diffusion Monte Carlo on cohesion (with LDA's fixed nodes) gives AlSiTe3 in P-31m a DMC cohesive energy of 3.449 eV/atom.

HSE06 gives SrO2 (strontium dioxide) in No. 139 a computed direct band gap of 4.67 eV.

r2SCAN gives the CaNi2Ge2(102) surface in No. 139 (spin-paired calculation) a surface energy per unit area of 1.19 J/m².

AFQMC on cohesion (with the RPA's size correction) predicts that chalcopyrite copper aluminium disulphide has an AFQMC cohesive energy of 4.34 eV/atom and a ratio of the correlation contribution to the total cohesive energy of 39 %.

r2SCAN gives Hf3ZrN in No. 8 a magnetic moment per atom of 0.00 μB/atom.

r2SCAN gives the β-niobium subnitride(10-11) surface a surface energy per unit area of 2.82 J/m².

r2SCAN predicts that CaCo2H6 in P6/mmm has a magnetic moment per atom of 0.28 μB/atom.

HSE06 gives Cd2Sn2As3P in C2 a computed bandgap energy of 0.45 eV.

r2SCAN gives Sr2GaIrO6 in C2/m (remark: the magnetic order is undecided) a magnetic moment per atom of 0.00 μB/atom.

the RPA on formation and cohesion (on r2SCAN's orbitals) predicts that HfPtAl in No. 190 has a cohesive energy in the random-phase approximation of 6.10 eV/atom and a RPA formation energy of -1.05 eV/atom.

r2SCAN gives Heusler Co2MnSn a magnetic moment per atom of 1.30 μB/atom. Measurements on it find a saturation moment per atom of 1.27 μB (saturation magnetisation).

r2SCAN predicts that orthorhombic dinickel silicide has a magnetic moment per atom of 0.00 μB/atom.

r2SCAN gives ThMoSi2 in No. 63 an average volume per atom of 19.2 A^3/atom.

r2SCAN predicts that CaGe2 (calcium digermanide) in No. 164 has an average volume per atom of 23.0 A^3/atom.

r2SCAN+U gives wolframite-type MgWO4 in P2/c a compression modulus of 150 GPa. Measurements on it find a bulk modulus of 160 GPa (wolframite, powder, high-pressure x-ray diffraction).

r2SCAN gives the (10-13) surface of Gd3Ni7B2 in P63/mmc a surface energy per unit area of 1.73 J/m².

r2SCAN gives 6H-Ba3Cr2WO9 in No. 194 a max. atomic moment of 2.27 μ_B, a magnetic polarization J of 0.00 T and a ferromagnetic stabilization energy relative to the lowest competing magnetic order of -87 meV per magnetic atom.

r2SCAN gives Sr2CuTeO6 in I4/m a max. atomic moment of 0.68 μ_B, a magnetic polarization J of 0.00 T and a ferromagnetic stabilization energy relative to the lowest competing magnetic order of -2 meV per magnetic atom. When it is measured, the ordered moment is 0.69 μB (for Cu, at 1.5 K, by neutron diffraction).

G0W0 with the Bethe-Salpeter equation (from r2SCAN) predicts that K3PO4 (TKP) in No. 62 has a computed optical energy gap from BSE on top of G0W0 of 6.29 eV, a G0W0-BSE energy of the first direct exciton of 6.29 eV and a computed binding energy of the exciton associated with the optical gap of 1.12 eV.

r2SCAN predicts that SnGeO4 in No. 13 has an average volume per atom of 10.4 A^3/atom.

the Bethe-Salpeter equation (on r2SCAN's bands, from G0W0's gap) gives orthorhombic strontium zirconium trioxide in No. 62 (gap: G0W0) a computed optical gap (first bright exciton, based on the G₀W₀ band gap) of 5.52 eV.

r2SCAN+DMFT at 300 K predicts that LiMn4N4 in No. 87 (double counting: following, bands: r2scan, kelvin: 300) has a minimum of the magnetic-ion character at the VBM and at the CBM (DMFT, 0 if gapless or if the gap is set by a wide band) of 0.00 %.

r2SCAN predicts that the Zr5HgPb3(10-10) surface in No. 193 has a vacuum work function of 4.19 eV.

r2SCAN predicts that MgS in F-43m has a modulus of elasticity in shear of 21 GPa and an elastic modulus of 57 GPa.

r2SCAN gives Li2W2O7 (lithium ditungstate) in No. 2 a heat of formation of -2.39 eV/atom.

r2SCAN+rVV10 gives HgCdTeSe in No. 160 a compression modulus of 48 GPa.

r2SCAN predicts that B2 CoGa has a ρ_calc of 9.17 g/cm³, a cohesive energy E_c of 3.97 eV/atom and a total density of states (TDOS) at E_F of 0.313 per eV per atom.

r2SCAN+rVV10 gives Rb3ScF6 (rubidium hexafluoroscandate) in No. 225 a heat of formation of -3.56 eV/atom.

r2SCAN+U predicts that Magnéli phase V5O9 has a heat of formation of -2.50 eV/atom. In experiments on it, the formation enthalpy is -3393 kJ/mol (powder, 298.15 K, combustion calorimetry).

r2SCAN+rVV10 predicts that MnSn4 in No. 139 has a ρ_calc of 7.02 g/cm³.

r2SCAN+rVV10 predicts that alpha-tin(II) oxide has a magnetic moment per atom of 0.00 μB/atom.

r2SCAN gives the (02-21) surface of La2PtGe3 in P-3m1 a surface energy per unit area of 0.97 J/m².